ordered Mg$_{0.75}$Zn$_{0.25}$O (Pm$\bar{3}$m)
functional: AM05
enthalpy of formation: -2.43 eV atom⁻¹

PdTeSe (P3m1), +3% (0001) biaxial strain
functional: PBE+D3(BJ)
unit cell dimension a: 4.023 angstrom
c-axis length: 4.695 angstrom
volumetric mass density: 7.900 g cm⁻³
mean nearest-neighbor separation: 2.636 angstrom
min. Pd–1NN distance: 2.612 angstrom
longest center-to-vertex distance in the Pd coordination polyhedron: 2.683 angstrom

MgTeO$_{4}$ (Cmcm)
functional: PBEsol
total (electronic + ionic) dielectric constant: 8.4

HfVS2Se2, sheet
functional: HSE06
largest single-site spin moment (m$_{max}$): 1.569 Bohr magnetons

Fe$_{3}$Rh$_{2}$Co$_{3}$Ga$_{2}$ (P4mm)
functional: MACE-MPA-0 (machine-learned potential)
enthalpy of formation: -0.25 eV atom⁻¹

ScPb$_{2}$NbO$_{6}$ (Pmm2), uniaxially strained by +1.5% along [010]
functional: r²SCAN
E$_{strained}$ − E$_{unstrained}$: 1.558 meV/atom
tension-positive uniaxial stress: 2.533 GPa

Hg2SeTe (P3m1)
functional: Stillinger-Weber (force field)
atomic volume: 30.8 Å³/atom

HfSn2GeO8 (Pmmm)
functional: MACE-MPA-0 (machine-learned potential)
compression modulus: 187 GPa

Sn (I4/mmm)
functional: PET-OMAD-S (machine-learned potential)
atomic volume: 36.9 Å³/atom
experiment: Sn (I41/amd): volume 27.05 Å³/atom (diffraction)

high quartz (SiO$_{2}$)
functional: PBE0@PBE
computed smallest direct gap: 8.399 eV
experiment: SiO2 (P42/mnm): optical gap 8.75 eV (single crystal, 290 K, optical absorption threshold)

FeCoPd$_{2}$ (Pmmm)
functional: SevenNet-0 (machine-learned potential)
remark: without LO-TO splitting
highest-frequency Γ mode without LO–TO splitting: 191 1/cm

Cs2Ge2Cl3Br3 (P4mm), on the lattice of Cs2Sn2Cl3Br3
functional: PBEsol
directionally averaged hole effective mass (harmonic mean): 0.153 m_0